Calculated properties

1. MgO6Sn2Zn (Pm), 2 + 2 superlattice: SevenNet-0+D3(BJ) (machine-learned potential) formation enthalpy -1.79 eV per atom
2. cesium cadmium bromide (P6_3/mmc): PET-MAD-S 1.6+D3(BJ) (machine-learned potential) formation enthalpy -1.68 eV per atom [measured: formation enthalpy = -743 kJ/mol (powder, 298.1 K, solution calorimetry)]
3. AlAsGaN (P3m1): PBEsol formation enthalpy -0.26 eV per atom
4. BrClLi6O2 (P4/mmm), 1 + 1 superlattice: MACE-MPA-0 (machine-learned potential) formation enthalpy -1.84 eV per atom